First-principles data

Compound	Space group	Case	expt.	Functional	Remark	Highest zone-center phonon frequency [cm⁻¹]
orthorhombic CsRbNa₄As₂	Pmm2	-	-	DFT (PBEsol)	without LO-TO splitting	210
rhombohedral AgF₂H	R-3m	-	-	SevenNet-0 (machine-learned potential)	without LO-TO splitting	1111
ZrTiNi2Si2	P-4m2	-	-	DFT (PBEsol)	without LO-TO splitting	383
Hf4InC2As	P-6m2	-	-	MACE-MPA-0 (machine-learned potential)	without LO-TO splitting	437
orthorhombic Nb₂WCo₄Pt	Pmmm	-	-	PET-OMat-S (machine-learned potential)	without LO-TO splitting	228
galena (lead sulfide)	Fm-3m	+0.5% biaxial strain parallel to (110)	unstrained PbS (Fm-3m): highest zone-centre phonon = 65.04 cm⁻¹ (300 K, zone-centre TO phonon)	DFT (PBEsol)	without LO-TO splitting	73
cubic Au₃PO₄	P-43m	-	-	DFT (PBEsol)	without LO-TO splitting	902
trigonal SrMgHg₂In₂	P-3m1	-	-	DFT (PBEsol)	without LO-TO splitting	169
tetragonal Sc₇BiO₄Te₈	I4mm	-	-	SevenNet-l3i5 (machine-learned potential)	without LO-TO splitting	549
monoclinic CoPd₃Ni	Cm	-	-	MACE-MPA-0 (machine-learned potential)	without LO-TO splitting	205
Cu2In3Bi2	C2/m	-	-	DFT (PBEsol)	without LO-TO splitting	160
tetragonal TiNi₂Zn	P4/mmm	-	-	HSE06 hybrid DFT	without LO-TO splitting	295
Cd6InSb	I4/mmm	-	-	r2SCAN meta-GGA	without LO-TO splitting	173
Co2NiCu	P4mm	-	-	DFT (PBEsol)	without LO-TO splitting	281
cubic Ba₂GaVO₆	Fm-3m	-	-	DFT (PBEsol)	without LO-TO splitting	723
cubic SnNi₃S₄	P-43m	-	-	PET-OMat-S (machine-learned potential)	without LO-TO splitting	327
Sr3Sc2ZrO9	P-3m1	-	-	SevenNet-0 (machine-learned potential)	without LO-TO splitting	722
PbGe3	P-4m2	-	-	PET-OMat-S (machine-learned potential)	without LO-TO splitting	231
monoclinic SnGe₄Te₅	C2/m	-	-	SevenNet-l3i5 (machine-learned potential)	without LO-TO splitting	140
Co7PdNi2	P3m1	-	-	SevenNet-l3i5 (machine-learned potential)	without LO-TO splitting	320
tetragonal Cs₃Au₂I	P4/mmm	-	-	MACE-MPA-0+D3(BJ) (machine-learned potential)	without LO-TO splitting	78
rhombohedral YInSe₃	R3m	-	-	rev-vdW-DF2	without LO-TO splitting	235
monoclinic NiPd₃Ge₄	Pm	-	-	SevenNet-l3i5 (machine-learned potential)	without LO-TO splitting	223
RbNbP2O8	C2/m	-	-	PET-OMAD-S (machine-learned potential)	without LO-TO splitting	1243
tetragonal V₅MnCo₄	P4/mmm	-	-	DFT (PBEsol)	without LO-TO splitting	322
cubic Cs₃SF	Pm-3m	-	-	SevenNet-l3i5 (machine-learned potential)	without LO-TO splitting	146
rhombohedral CH₆BF₄N₃	R3m	at a pressure of 3 GPa	-	PET-OMat-S+D3(BJ) (machine-learned potential)	without LO-TO splitting	3558
cubic HgGeH₆	Fm-3m	-	-	WC	without LO-TO splitting	1476
Ti2RuC	P63/mmc	-	-	HSE06 hybrid DFT	without LO-TO splitting	614
CS2	P42/mnm	-	CS2 (Cmce): highest zone-centre phonon = 1530 cm⁻¹ (ATR infrared)	CHGNet 0.3.0+D3(BJ) (machine-learned potential)	doubtful: it relaxed to a cell whose proportions differ from the given one's by over 8%; without LO-TO splitting	1696
tetragonal RbCdCl₂Br	P4/mmm	-	-	PET-OMAD-S+D3(BJ) (machine-learned potential)	without LO-TO splitting	266
tetragonal Ti₇Cu	I4/mmm	-	-	PET-OMat-S (machine-learned potential)	without LO-TO splitting	246